With GGA-PBE, we obtain for wurtzite magnesium selenide a static dielectric constant of 7.4.
With GGA-PBEsol, we obtain for InGa2Al3As6 (Pm) (+3% shear strain between [010] and [001]) an energy relative to the unstrained cell of 2.203 meV/atom and a shear stress of 0.994 GPa.
With GGA-PBEsol, we obtain for a sheet of Sb2Ge3O9 (uniaxial ΔL/L_0 = +0.5% along the in-plane direction orthogonal to a shortest lattice vector) an ionization potential of 6.43 eV.
Calculations on Mo4S3Se4Te (P3m1) with LDA (remark: doubtful: it includes the strain energy of another functional's geometry) yield a formation energy of -0.78 eV per atom.
With PW91, we obtain for SnInAg5Sb (Pmm2) a formation energy of 0.05 eV per atom.
Calculations on alpha-MnS (Fm-3m) with SevenNet-l3i5 (machine-learned potential) (remark: not the ground state) yield a volume of 16.8 Å³ per atom. In the lab, it shows a volume of 17.82 Å³/atom (diffraction).
With GGA-PBEsol, we obtain for Al4CoRh2Ru (P4mm) (ε_biax = -2.25% in the (001) plane, all other strains zero) a density of states within about 0.2 eV of the Fermi level of 0.278 states/eV per atom, an energy relative to the unstrained cell of 21.12 meV/atom and a mean in-plane stress, positive in tension of -12.34 GPa.
With r²SCAN, we obtain for TiHfSr2O6 (P4/mmm) a lattice constant a of 4.032 Å, a lattice constant c of 7.994 Å, a density of 6.358 g/cm³ and a mean distance to the nearest neighbour of 2.136 Å.
Calculations on Ta2N (P63/mmc) with rVV10 yield a calculated band gap of 0.00 eV. As measured, Ta2N (hexagonal, P63/mmc) has a band gap of 0 eV (metallic, no gap).
Calculations on SnSi3 (P-4m2) with HSE06@PBE yield a calculated smallest direct gap of 1.004 eV.
Calculations on a sheet of tantalum disulphide (ε_biax = +1.6% in plane) with GGA-PBEsol yield a lowest optical phonon at the zone centre (negative if imaginary) of 217.9 cm⁻¹.
Calculations on K5AgTe3 (P-62m) with GGA-PBEsol yield a calculated smallest direct gap of 1.188 eV.
With GLLB-SC, we obtain for a sheet of palladium disulfide a mean electron effective mass of 0.61 electron masses.
Calculations on Al2In5N7 (C2) (-0.8% (001) biaxial strain) with GFN1-xTB (tight binding) yield an energy relative to the unstrained cell of 0.797 meV/atom and a mean in-plane stress, positive in tension of -1.008 GPa.
With GGA-PBEsol, we obtain for Ca2TiPtO6 (C2/m) (-0.5% biaxial strain in the (010) plane) a hole mass (harmonic mean over directions) of 2.727 m_e, an energy relative to the unstrained cell of 0.837 meV/atom and a mean in-plane stress, positive in tension of -2.020 GPa.
With GGA-PBE, we obtain for Ni2MoP12 (C2/c) a volume of 14.9 Å³ per atom.
Calculations on SrTiO3 (R3m) with r2SCAN0 yield a calculated smallest direct gap of 5.122 eV. Experimentally, SrTiO3 (cubic perovskite, Pm-3m) has a smallest direct gap of 3.75 eV.
With GGA-PBEsol, we obtain for Y2SiGeO7 (Cm) a hole mass (harmonic mean over directions) of 2.853 m_e.
With PET-OMat-S (machine-learned potential), we obtain for CaMnSSe (Cm) (+1.6% uniaxial strain along [100]) a volume of 21.8 Å³ per atom.
Calculations on CdSrS2O8 (Amm2) with GGA-PBEsol yield a mean electron effective mass of 0.52 electron masses.
Calculations on AlBC (P-6m2) with GGA-PBE yield a volume of 9.8 Å³ per atom.
With GGA-PBE, we obtain for InAl2N3 (Immm) a density of 5.786 g/cm³, a mean distance to the nearest neighbour of 2.059 Å, a lattice constant a of 3.018 Å, a lattice constant b of 4.370 Å, a lattice constant c of 9.174 Å and a mean distance from the Al site to its 6 nearest neighbours of 2.121 Å.
Calculations on Nb2ZrHfN4 (P2/m) (-0.8% (001) biaxial strain) with GGA-PBEsol yield a density of states within about 0.2 eV of the Fermi level of 0.345 states/eV per atom, an energy relative to the unstrained cell of 2.219 meV/atom and a mean in-plane stress, positive in tension of -3.812 GPa.
Calculations on smithsonite (zinc(II) carbonate) (R-3c) with GGA-PBEsol yield a calculated band gap of 3.61 eV.